Simulation summary

According to PBEsol, rhombohedral Sb2Ga3P4As (R3m) has a volume of 23.5 Å³/atom.

According to r²SCAN, Sn3Ge2Si3 (P3m1) (at 3 GPa) has a volume of 24.8 Å³/atom.

At the r2SCAN+D3(BJ)-ATM level, tetragonal C4H8I4Sn (P-421c) ((110) in-plane biaxial strain of +1.5%) shows a volume of 19.2 Å³/atom. Experiment gives unstrained C4H8I4Sn (P-421c) a volume of 19.25 Å³/atom (298 K, diffraction).

According to Stillinger-Weber (force field), rhombohedral Cd6HgTe7 (R3m) has a volume of 33.9 Å³/atom.

At the HSE06 level, monoclinic In2HfBr2I4 (C2/m) ((100) in-plane biaxial strain of +3%) shows a volume of 41.7 Å³/atom.

At the PET-MAD-S 1.6 (machine-learned potential) level, orthorhombic BaAu (Pnma) (under uniaxial strain of -0.75% in the [010] direction) shows a volume of 33.1 Å³/atom. As measured, unstrained BaAu (Pnma) has a volume of 32.83 Å³/atom (diffraction).

At the HISS level, Ca6Al2O (Fm-3m) shows a volume of 27.1 Å³/atom.

According to PET-OMAD-S (machine-learned potential), Co6SiGe3 (Cm) (-2.4% uniaxial strain along [001]) has a volume of 12.0 Å³/atom.

At the PET-MAD-S 1.6 (machine-learned potential) level, orthorhombic In4AlP3Sb2 (Imm2) shows a volume of 28.0 Å³/atom.

According to PBEsol, tetragonal Cu3SbTe4 (I-42m) ((001) in-plane biaxial strain of +1%) has a volume of 27.3 Å³/atom.

According to r²SCAN, tetragonal Ca4Ti3O10 (I4/mmm) (at a pressure of 5 GPa) has a volume of 11.6 Å³/atom.

According to PET-OMat-S (machine-learned potential), trigonal ZrMo3V2N6 (P3m1) has a volume of 10.0 Å³/atom.

At the PET-OMAD-S (machine-learned potential) level, monoclinic Ir2NiCu2Al5 (Cm) ((010) in-plane biaxial strain of +3%) shows a volume of 14.7 Å³/atom.

At the vdW-DF3-opt1 level, tetragonal Ag2CuSn2 (I4mm) shows a volume of 19.4 Å³/atom.

At the HSE06 level, trigonal AuAgCl6 (P312) shows a volume of 24.9 Å³/atom.

According to PBEsol, monoclinic NiTa2Ge2 (C2/m) has a volume of 14.8 Å³/atom.

At the WC level, cubic Cs3SbBr6 (Fm-3m) shows a volume of 43.5 Å³/atom.

According to PET-MAD-S 1.6 (machine-learned potential), TiSiP (P4/nmm) (+1.5% uniaxial strain along [110]) has a volume of 14.8 Å³/atom.

According to SevenNet-0 (machine-learned potential), rhombohedral Ca3CdO4 (R-3m) has a volume of 14.0 Å³/atom.

At the PBEsol level, monoclinic La8W2Te4SeS (C2/m) shows a volume of 30.1 Å³/atom.

According to HSE06, trigonal RuCo6Ag3 (P3m1) (under uniaxial strain of +3.6% in the [1-100] direction) (remark: doubtful) has a volume of 14.5 Å³/atom.

According to PET-OMAD-S (machine-learned potential), monoclinic PtIrGeSi (Pm) ((010) in-plane biaxial strain of +1.5%) has a volume of 15.2 Å³/atom.

According to HISS, monoclinic Ti4CoNiAl5 (Pm) ((010) in-plane biaxial strain of -1%) has a volume of 14.8 Å³/atom.

According to PBEsol, monoclinic SrLaZn2Si2 (C2/c) has a volume of 22.3 Å³/atom.

At the PET-OMat-S (machine-learned potential) level, Ti6W5Al (Immm) (+1.5% uniaxial strain along [100]) shows a volume of 16.2 Å³/atom.

According to MACE-MPA-0 (machine-learned potential), orthorhombic Mn3As (Cmcm) (remark: not the ground state) has a volume of 12.8 Å³/atom.

At the r2SCAN+rVV10 level, C10H24N2NiO6 (C2) (at 3 GPa) shows a volume of 7.3 Å³/atom. When C10H24N2NiO6 (C2) at ambient pressure is measured, the volume is 8.98 Å³/atom (293 K, diffraction).

According to PBEsol, Sc3TiSn2N2 (P3m1) (-1.6% biaxial strain in the (0001) plane) has a volume of 15.5 Å³/atom.

At the MACE-MPA-0 (machine-learned potential) level, trigonal Sr2AgHgBi2 (P3m1) ((0001) in-plane biaxial strain of +0.75%) shows a volume of 32.2 Å³/atom.

At the PET-MAD-S 1.6 (machine-learned potential) level, ScBiO4 (Cmmm) (at 6 GPa) shows a volume of 12.4 Å³/atom.

At the PBEsol level, cubic PdAu (Pm-3m) shows a volume of 15.8 Å³/atom.

At the PBEsol level, Ni5LiP (P4/mmm) (+1.5% uniaxial strain along [110]) shows a volume of 11.0 Å³/atom.